r²SCAN gives orthorhombic Ba2SrSi in Pnma, orthorhombic an atomic volume of 44.1 Å3/atom.
r2SCAN+rVV10 gives TiGe2TeF6 in P1 an atomic volume of 18.3 Å3/atom.
r²SCAN gives tetragonal NaCa2MgPd2Cd4 in P4/mbm, tetragonal an atomic volume of 22.5 Å3/atom.
r2SCAN+rVV10 gives orthorhombic ZrGeTe4 in Cmc21, orthorhombic an atomic volume of 30.0 Å3/atom. Experimentally, it has a volume of 29.04 Å³/atom (150 K, diffraction).
r2SCAN+rVV10 gives orthorhombic Ta4BC3 in Cmcm, orthorhombic an atomic volume of 11.1 Å3/atom.
r²SCAN predicts that monoclinic Pd5As in C2/m, monoclinic has an atomic volume of 15.1 Å3/atom. When Pd5As (C2) is measured, the volume is 14.81 Å³/atom (diffraction).
r2SCAN+rVV10 predicts that CaSn2P2 in R-3m has an atomic volume of 24.2 Å3/atom.
GGA-PBE gives hexagonal Ra3Pb in P63/mmc, hexagonal an atomic volume of 51.0 Å3/atom.
HSE06 gives LiInO2 in I41/amd an atomic volume of 10.9 Å3/atom.
r²SCAN gives hexagonal Ba2PtZnGe2 in P-6m2, hexagonal an atomic volume of 27.0 Å3/atom.
r2SCAN+rVV10 gives monoclinic In3I2Cl in C2/m, monoclinic an atomic volume of 33.6 Å3/atom.
r²SCAN predicts that rhombohedral Ba2PCl in R-3m, rhombohedral has an atomic volume of 35.6 Å3/atom. Measurements on it find a volume of 35.15 Å³/atom (diffraction).